ErMn2 (P63/mmc): calculated and measured properties

### Volume
| source | value | notes |
|---|---|---|
| r2SCAN | 19.45 Å³/atom | calculated |
| expt. | 17.35 Å³/atom | diffraction |

### Density
| source | value | notes |
|---|---|---|
| r2SCAN | 7.89 g/cm³ | calculated |
| expt. | 8.83 g/cm³ | MgZn2 type, X-ray density, X-ray powder diffraction |